Within PBE, hexagonal HfMoN2 (hafnium molybdenum nitride) (space group P-6m2, no. 187) (at 12 GPa) (remark: without LO-TO splitting) is found to have a highest zone-center phonon of 571 cm-1.

Within GFN1-xTB (tight binding), trigonal Ti2CN (space group P3m1, no. 156) is found to have a volume of 10 Å³/atom.

Within MACE-MPA-0 (machine-learned potential), CdHgS2 (space group P-4m2) (-0.75% biaxial strain in the (001) plane) (remark: without LO-TO splitting) is found to have a highest zone-center phonon of 259 cm-1.

hexagonal zinc telluride (space group P6_3mc, no. 186) was studied in r2SCAN, where its volume equals 28 Å³/atom. When ZnTe (P63mc) is measured, the volume is 27.59 Å³/atom (diffraction).

Within PBEsol, trigonal ordered In0.5Ga0.5N (space group P3m1, no. 156) (+0.5% uniaxial strain along [0001]) is found to have a volume of 13 Å³/atom.

defect chalcopyrite HgGa2S4 (space group I-4) was studied in PBEsol, where its hole mass (harmonic mean over directions) equals 0.375 m_e.

rhombohedral InGaO3 (indium gallium oxide) (space group R-3, no. 148) (+2.4% biaxial strain in the (0001) plane) was studied in PBEsol, where its hole mass (harmonic mean over directions) equals 2.250 m_e, its energy relative to the unstrained cell equals 14.12 meV/atom and its mean in-plane stress, positive in tension equals 8.463 GPa.

epsilon-Ag3Sn (space group Pmmn) was studied in revPBE+D3(BJ), where its density of states within about 0.2 eV of the Fermi level equals 0.287 states/eV per atom.

tetragonal ZrTiPd2Sn2 intermetallic (space group P-4m2, no. 115) (at 4 GPa) was studied in PBEsol, where its lowest optical phonon at the zone centre (negative if imaginary) equals 104.3 cm⁻¹.

Within PBE, cubic calcium tin oxide is found to have a volume of 13 Å³/atom. As measured, CaSnO3 (Pm-3m) has a volume of 12.28 Å³/atom (diffraction).

Within PW91, monoclinic OsSbSe (space group P2_1/c, no. 14) (remark: doubtful) is found to have an electron effective mass of 1.08 m_e.

Within LDA, hexagonal zirconium(IV) sulfide (space group P6_3mc, no. 186) is found to have a theoretical band gap of 0.7 eV. When ZrS2 (1T, P-3m1) is measured, the band gap is 1.7 eV.

Al3V3N8 (space group Pm) (+1.5% biaxial strain in the (100) plane) was studied in PBE, where its theoretical smallest direct gap equals 0.631 eV.

hexagonal AlBN2 (space group P-6m2, no. 187) (at 4 GPa) was studied in LDA (VWN), where its electron effective mass equals 0.58 m_e.

rhombohedral PbSnSb2 (lead tin antimonide) (space group R3m, no. 160) (at 2 GPa) was studied in vdW-DF-C09, where its volume equals 37 Å³/atom.

Within GFN1-xTB (tight binding), rhombohedral In4GaAl2P7 (indium gallium aluminum phosphide) (space group R3m, no. 160) (remark: without LO-TO splitting) is found to have a highest zone-center phonon of 392 cm-1.

Within LDA, hexagonal gallium(III) arsenide (space group P6_3/mmc, no. 194) (remark: doubtful: it includes the strain energy of another functional's geometry) is found to have an energy relative to the zinc blende structure of 304.0 meV/atom.

rhombohedral LiNbSe3 (lithium niobium selenide) (space group R-3c, no. 167) (at 4 GPa) was studied in PBEsol, where its density of states within about 0.2 eV of the Fermi level equals 0.150 states/eV per atom.

Within vdW-DF-cx, orthorhombic Pb2TiRuO6 (lead titanium ruthenium oxide) (space group Pmm2, no. 25) (+1.6% biaxial strain in the (001) plane, other dimensions held) is found to have a largest spin moment on one atom of 0.409 μB.

Within PBE+D3, InB5N5P (space group Amm2) (remark: doubtful: it includes the strain energy of another functional's geometry) is found to have a formation energy of -0.4 eV/atom.

Zn6S2Se3Te (space group P3m1) (+4.5% shear strain between [0001] and [1-100]) was studied in HSE06@PBE, where its theoretical band gap equals 1.1 eV.

monoclinic Pb3Sn3S5Se (space group Cm, no. 8) (-1.5% biaxial strain in the (001) plane) was studied in LDA, where its energy relative to the unstrained cell equals 3.848 meV/atom and its mean in-plane stress, positive in tension equals -1.712 GPa.

Within PBEsol, KNi2Se2 (space group I4/mmm) (-1% biaxial strain in the (001) plane) (remark: without LO-TO splitting) is found to have a highest zone-center phonon of 237 cm-1.

MgCd3Se2Te2 (space group P3m1) was studied in PBE0@PBE, where its theoretical smallest direct gap equals 1.823 eV.

Within MACE-MPA-0 (machine-learned potential), tetragonal Pb2HfSnO6 (lead hafnium tin oxide) (space group P4mm, no. 99) is found to have a volume of 14 Å³/atom.

A sheet of BiSbSe3 (+2% uniaxial strain along a shortest lattice vector) was studied in r2SCAN+D3(BJ) (remark: doubtful), where its electron affinity equals 5.1 eV.

Within vdW-DF, FeSi-type cobalt monosilicide is found to have a lowest optical phonon at the zone centre (negative if imaginary) of 151.4 cm⁻¹.

stishovite (silicon dioxide) (space group P4_2/mnm, no. 136) was studied in PBE (remark: doubtful: it includes the strain energy of another functional's geometry), where its formation energy equals -2.6 eV/atom. When SiO2 (P42/mnm) is measured, the formation enthalpy is -874.4 kJ/mol (stishovite, 298 K).

rutile germania (space group P4_2/mnm, no. 136) was studied in GW (G0W0@LDA), where its theoretical smallest direct gap equals 3.722 eV. In experiments on it, the band gap is 4.68 eV (rutile, 10 K, optical absorption).

Within PBEsol, orthorhombic SrHfCu8Ge2 (strontium hafnium copper germanide) (space group Cmmm, no. 65) (-2.4% biaxial strain in the (010) plane) (remark: doubtful) is found to have an energy relative to the unstrained cell of 13.26 meV/atom.

Ga3NAs2 (space group P3m1) (-1% uniaxial strain along [0001]) was studied in PBE, where its theoretical band gap equals 0.0 eV.

Within PW91, monoclinic zirconium dioxide (at 7.5 GPa) is found to have an enthalpy relative to the P42/nmc structure of -7.330 meV/atom.